ZnGa2SnN4 (space group Pc) by r2SCAN meta-GGA -> electronic permittivity by r2SCAN 6.13
Pd5Bi2 (space group I-42d) by r2SCAN meta-GGA -> net moment 0.00 μB/atom
LiSrAs (space group P-6m2) by r2SCAN+rVV10 -> volume 23.9 Å³/atom; vs observed: LiSrAs (Pnma): volume = 23.13 Å³/atom (295 K, diffraction)
ZnTiN2 (space group P3m1) by r2SCAN+rVV10 -> bulk modulus 214 GPa